## Ba3Ca3AsP5 (space group R3)
r²SCAN results
compression modulus: 46 GPa

## WMo3SSe7 (space group P3m1, No. 156), substitutional vanadium impurity at the Mo site (site 1 of 3), 1 in every 12 substituted
rVV10 results
lattice parameter along the a axis: 3.340 Å
unit cell dimension c: 25.95 Å
average nearest-neighbor distance at the 6-coordinate dopant site: 2.516 Å
relative change in volume per atom: -0.377 %

## MoIr6Ga (space group P4/mmm)
HSE results
calculated VBM–CBM gap: 0.00 eV

## RuNi3Cu2 (space group P3m1, No. 156)
GGA-PBEsol results
second-order elastic constant C13: 128.0 GPa
second-order elastic constant C33: 376.6 GPa
second-order elastic constant C44: 81.16 GPa
max. atomic spin moment ms: 0.607 μ_B
Poisson's ratio (Hill): 0.319
vL (polycrystal): 5.871 km/s

## Ca4O3F2 (space group C2/m, No. 12)
r²SCAN+D4 results
calculated direct band gap: 4.710 eV

## WRuCo2 (space group P4/mmm, No. 123)
DFT-LDA results
N(E) within ~0.4 eV of EF: 0.921 states/eV per atom

## Ca2Mg2CuSe5 (space group Imm2)
r²SCAN results
ρ: 4.386 g cm⁻³
nearest-neighbor distance averaged over all atoms: 2.723 Å
lattice parameter along the a axis: 3.949 Å
unit-cell edge length b: 5.658 Å
unit cell dimension c: 19.89 Å
mean nearest-neighbour (NN) distance of magnesium for a coordination number of 6: 2.794 Å

## Hf6TiN7 (space group R-3m, No. 166), substitutional Se impurity at the N site (SeN) (site 1 of 4), x_Se = 14.3%
r²SCAN results
N(E) within ~0.4 eV of EF: 0.376 states/eV per atom

## InGa2P3 (space group P-4m2, No. 115), substitutional Ge impurity at the Ga site (GeGa) (site 2 of 2), 1 in every 16 substituted
HSE results
calculated largest energy gap near the Fermi level: 1.310 eV
calculated ε(lowest unoccupied) − ε(highest occupied): 0.000 eV

## InAl3N3As (space group Pm, No. 6), substitutional Te impurity at the As site (TeAs), 1 in every 4 substituted
HSE results
N(E) within ~0.4 eV of EF: 0.083 states/eV per atom

## Ag2IrCu21 (space group P2/m)
GGA-PBEsol results
mean nearest-neighbour (NN) distance of silver for a coordination number of 12: 2.634 Å
mean nearest-neighbour (NN) distance of iridium for a coordination number of 12: 2.614 Å

## SrMg2Sn4 (space group P-1, No. 2)
MS0 results
N(E) within ~0.4 eV of EF: 0.392 states/eV per atom

## Zr3S (space group P1, No. 1), neutral S self-interstitial (S_i), supercell size: 32 atoms, chemical potential limit: S-rich
DFT-LDA results
remark: doubtful: it includes the strain energy of another functional's geometry
defect formation energy: -1.91 eV

## RbBeF3 (space group P212121), neutral F vacancy (site 1 of 3), 40-atom cell, from the pure elements
r²SCAN results
defect formation energy: 7.26 eV

## CaPbHf2O6 (space group Imm2, No. 44), neutral O-site vacancy (VO) (site 1 of 3), 40-atom cell, μi = μi(pure element)
OFR2 results
remark: doubtful: it includes the strain energy of another functional's geometry
defect formation energy: 6.13 eV

## Ge6Si5C (space group Cm, No. 8)
MS-PBEl results
N(E) within ~0.4 eV of EF: 0.065 states/eV per atom

## GeC (space group Cmc2_1, No. 36)
GGA-PBEsol results
hole effective mass (harmonic mean over directions): 0.447 m_0

## Co4NiCu (space group P3m1), (11-20) surface, 4.9 Å film
SOGGA results
N(E) within ~0.2 eV of EF: 1.247 states/eV per atom
spin polarization near the Fermi level: -72.58 %
max. atomic spin moment ms: 1.875 μ_B

## Rh3NiAl6 (space group P3m1), neutral Rh vacancy (site 2 of 3), 30-atom cell, from the pure elements
GGA-PBEsol results
defect formation energy: 2.24 eV

## Bi2Si2O7 (space group C2/m, No. 12), (110) face, 16.7 Å thick layer
HSE results
calculated direct band gap: 3.616 eV

## Rb4K8SbAsBi2 (space group Imm2)
SCAN+rVV10 results
remark: doubtful: it includes the strain energy of another functional's geometry
enthalpy of formation: -0.42 eV per atom

## Y10Ga3Bi3 (space group P-62m, No. 189)
r²SCAN results
N(E) within ~0.4 eV of EF: 0.632 states/eV per atom

## tetragonal SrTiO3, substitutional Te impurity at the Ti site (TeTi), 1 in every 8 substituted
r²SCAN results
substitutional energy: 8.99 eV

## ZrFe4Si2 (space group P4_2/mnm, No. 136)
DFT-LDA results
net spin moment: 0.40 μ_B/atom

## Cs2SbOF5 (space group I4mm), (100) surface, 6.3 Å film
SevenNet-0 (machine-learned potential) results
surface formation energy: 0.11 J m⁻²

## CuSiO3 (space group Pmma), B substituting for Cu, 1 in 8
M06-2X results
remark: not the ground state; doubtful
calculated largest energy gap near the Fermi level: 4.895 eV
calculated ε(lowest unoccupied) − ε(highest occupied): 4.895 eV
experiment: undoped CuSiO3 (dehydrated dioptase, R-3): band gap = 3.52 eV (powder, 300 K, UV-VIS reflectance)

## LaIrSb (space group P-62m, No. 189)
MACE-MPA-0 (machine-learned potential) results
second-order elastic constant C44: 36.86 GPa
Poisson's ratio (Hill): 0.341
vL (polycrystal): 3.712 km/s
transverse elastic wave velocity in the polycrystal: 1.825 km/s
Debye temperature derived from elastic moduli: 213.2 K

## Mg2Hg4Se3Te3 (space group P1), neutral Hg vacancy (site 3 of 4), 36-atom cell, from the pure elements
PET-OMAD-S+D3(BJ) (machine-learned potential) results
defect formation energy: 1.23 eV

## Pt3Cu2 (space group P-3m1, No. 164), (10-10) face, 4.7 Å thick layer
HISS results
remark: doubtful: it includes the strain energy of another functional's geometry
surface formation energy: 2.19 J m⁻²

## CdS (space group Pmmn), (010) surface, 6.4 Å film
DFT-LDA results
electron affinity (EA): 4.56 eV
experiment: CdS (wurtzite, P63mc): electron affinity = 4.73 eV

## Ni3Al2AgCu9 (space group Cm, No. 8)
HISS results
N(E) within ~0.4 eV of EF: 0.287 states/eV per atom

## RbGeVCl6 (space group P312, No. 149), neutral Ge self-interstitial (Ge_i), 27-atom cell, μi = μi(pure element)
PET-OMat-S (machine-learned potential) results
defect formation energy: 1.30 eV